First-principles data

* LaTi7O12 (Im-3, no. 204): GGA-PBEsol magnetic moment 0.28 Bohr magnetons per atom
* L12 Mn3Ge (Pm-3m), -0.8% biaxial strain in the (111) plane: r²SCAN lattice parameter a 3.768 angstrom, mass per unit volume 7.368 g/cm³, nearest-neighbor distance averaged over all atoms 2.655 angstrom, distance from germanium to the closest atom in its first coordination shell 2.655 angstrom, longest Ge–neighbour distance in the first coordination sphere 2.675 angstrom, strain component in the direction normal to (111) 0.303 %; vs experiment: unstrained Mn3Ge (Pm-3m): a = 3.802 Å (powder, X-ray Rietveld refinement)
* C20H10N4O2 (P-1), at 3 GPa: PET-OMat-S+D3(BJ) (machine-learned potential) atomic volume 8.7 Å3/atom; vs experiment: C20H10N4O2 (P-1) at ambient pressure: volume 10.30 Å³/atom (296 K, diffraction)
* tricalcium dibismuthide (R-3c, no. 167): r²SCAN hole effective mass m_h* harmonically averaged over directions 0.357 m0
* InAlS3 (P63/mmc), +2% biaxial strain in the (10-10) plane: GGA-PBEsol strain energy 5.743 meV/atom, average in-plane stress (tensile positive) 2.269 GPa
* TaRu2 (P6422): WC near-Fermi-level density of states (DOS, window half-width ≈ 0.2 eV) 1.221 states/eV per atom
* bismuth iridate pyrochlore, +1.5% (111) biaxial strain: LAK near-Fermi-level density of states (DOS, window half-width ≈ 0.4 eV) 0.360 states/eV per atom, strain energy 5.316 meV/atom, average in-plane stress (tensile positive) 4.643 GPa
* HfTiCu (P4/nmm, no. 129), -1.5% (110) biaxial strain: r²SCAN strain component in the direction normal to (110) 1.518 %
* inverse Heusler Mn2CoGe (F-43m, no. 216), -0.75% (001) biaxial strain: PBEsol+SOC (remark: doubtful) magnetic moment 0.75 Bohr magnetons per atom; vs experiment: unstrained Mn2CoGe (F-43m): saturation moment per atom 0.7475 μB (polycrystal, 5 K, SQUID)
* NiAu (Pm-3m, no. 221): r²SCAN near-Fermi-level density of states (DOS, window half-width ≈ 0.2 eV) 1.241 states/eV per atom, Fermi-surface average of v_F 2.536 10⁵ m/s
* LiNbS2 (P-6m2, no. 187): r²SCAN atomic volume 16.3 Å3/atom; vs experiment: LiNbS2 (P63/mmc): volume 15.49 Å³/atom (diffraction)
* Na2Li4Ac2BiSb3 (Cm, no. 8): PET-MAD-S 1.6 (machine-learned potential) enthalpy of formation -0.94 eV per atom
* C12H16Cl2CuN4O8 (P-1, no. 2): LDA magnetic moment 0.00 Bohr magnetons per atom
* C3H12GaN (R3m, no. 160), under 2 GPa: r2SCAN+D4 (remark: doubtful) hole effective mass m_h* harmonically averaged over directions 1.539 m0
* Cu2CoS3 (Pmmn), +1% uniaxial strain along [001]: r²SCAN near-Fermi-level density of states (DOS, window half-width ≈ 0.4 eV) 0.590 states/eV per atom
* CaTiGe2O7 (C2, no. 5), +1% (001) biaxial strain: HSE06+BSE E_b^exc of the direct-exciton ground state 1.172 eV, lowest bright exciton energy 3.888 eV, real part of the complex refractive index at 589 nm with excitonic effects 2.104